First-principles data

Formula; Space group; measured; Method; Remark; Result
1T-ZrSe2; P-3m1; -; HSE06+D3; the highest of several in any direction; LO phonon at Γ 282 cm⁻¹
HgTe; F-43m; bulk modulus 42.2 GPa (quoted from Landolt-Börnstein); r2SCAN+rVV10; -; bulk modulus 43 GPa
NaAsSe2; Pbca; -; PBE+D3; -; formation energy -0.54 eV/atom
alpha-CsCl; Pm-3m; bulk modulus 17.1 GPa (isothermal, static compression); BLYP; -; bulk modulus 12 GPa